Measurements on unstrained AlN (wurtzite, P63mc) find a band gap of 6.2 eV (300 K, direct).
Task: estimate the HSE06 result for wurtzite AlN (P6_3mc) (+2.25% shear strain between [0001] and [11-20]).
Answer: computed band gap 5.59 eV

Q: What does LDA give for YMn2GeSi (I4mm)?
A: The magnetic moment is 0.69 μB per atom.

Q: What does SG4 give for HgZn4Te5 (Imm2)?
A: The computed smallest direct gap is 0.735 eV.

Task: estimate the B3PW91 result for SrSn2Te3 (P-3m1).
Answer: volume 34.6 Å³ per atom

Q: What does PBEsol give for Ti4Se5 (I4/m)?
A: The density of states within about 0.2 eV of the Fermi level is 0.824 states/eV per atom.

Task: estimate the vdW-DF-cx result for Pd4Ag4AlGa (Cmmm) (remark: doubtful: it includes the strain energy of another functional's geometry).
Answer: energy of mixing from Pd2Ag2Al and Pd2Ag2Ga in the I4/mmm structure -0.354 meV/atom

Task: estimate the PBEsol result for TiW2N3 (Cm).
Answer: density of states within about 0.2 eV of the Fermi level 0.315 states/eV per atom, Drude plasma energy (mean over directions) 4.281 eV and resistivity times mean free path, ρλ (mean over directions) 13.08 10⁻¹⁶ Ω m²

In the lab, FeNbO4 (P2/c) shows a volume of 10.82 Å³/atom (diffraction).
Task: estimate the HSE06 result for FeNbO4 (Pnc2) (remark: not the ground state).
Answer: volume 10.9 Å³ per atom

Q: What does PET-OMAD-S (machine-learned potential) give for Cu2HgIn2Se5 (Cm)?
A: The bulk modulus is 57 GPa.

Q: What does r2SCAN give for Sr2PBr (I41/amd)?
A: The hole mass (harmonic mean over directions) is 0.760 m_e and the highest zone-centre vibration of the computed cell is 260.6 cm⁻¹.

Q: What does HSE06 give for Ca8CoPt (Fm-3m)?
A: The formation energy is -0.07 eV per atom.

Task: estimate the vdW-DF3-opt2 result for LaPt2Zn2 (P4/mmm).
Answer: formation energy -0.80 eV per atom

Task: estimate the r2SCAN+D3(BJ)-ATM result for SrZnOTe (P6_3mc) (+1.5% biaxial strain in the (10-10) plane, other dimensions held).
Answer: mean electronic relative permittivity 5.412 and long-wavelength refractive index (mean over directions) 2.326

Task: estimate the PET-OMat-S (machine-learned potential) result for ZrRhPdCu (Pmmm).
Answer: volume 15.4 Å³ per atom

Task: estimate the r2SCAN+D3(BJ) result for TaReS3Te (P3m1) (remark: doubtful).
Answer: bulk modulus 50 GPa

Task: estimate the r2SCAN result for Hf2V3NbN6 (P-6m2).
Answer: resistivity from phonons at 300 K (in the basal plane) 33.16 μΩ cm, resistivity from phonons at 300 K (along c) 155.9 μΩ cm, electron-phonon coupling constant λ 0.345 and electrons' mean free path at 300 K 4.944 nm

Task: estimate the MACE-MPA-0 (machine-learned potential) result for LaCoAl5 (P4/mmm).
Answer: lowest optical phonon at the zone centre (negative if imaginary) 107.4 cm⁻¹

Q: What does LDA give for Ga5AlP6 (P3m1)?
A: The volume is 19.7 Å³ per atom.

In the lab, unstrained MgSe (rock salt, Fm-3m) shows a refractive index of 2.44 (at 589 nm). In the lab, unstrained MgSe (rock-salt, Fm-3m) shows an electronic permittivity of 5.95.
Q: What does GAM give for MgSe (P42/mnm) (+0.8% biaxial strain in the (100) plane)?
A: The lowest optical phonon at the zone centre (negative if imaginary) is 60.64 cm⁻¹, the mean electronic relative permittivity is 4.348 and the long-wavelength refractive index (mean over directions) is 2.085.

Q: What does PBEsol give for In2Al3P4Sb (R3m)?
A: The transverse speed of sound in a polycrystal is 3.044 km/s and the elastic Debye temperature is 350.1 K.

Task: estimate the PBEsol result for MgBeCd4Se2Te4 (C2) (+1% uniaxial strain along [010]).
Answer: volume 29.5 Å³ per atom

Q: What does r2SCAN give for SrGeTa2O8 (C2/m) (on the lattice of SrGeV2O8) (remark: without LO-TO splitting)?
A: The highest zone-center phonon is 941 cm⁻¹.

Q: What does OFR2 give for Sc3VO6 (R3)?
A: The density of states within about 0.4 eV of the Fermi level is 0.386 states/eV per atom, the spin polarisation near the Fermi level is 100 % and the largest spin moment on one atom is 1.752 μB.

Q: What does r2SCAN give for D022 VPt3 (I4/mmm) (+3% biaxial strain in the (100) plane)?
A: The lowest optical phonon at the zone centre (negative if imaginary) is 94.18 cm⁻¹.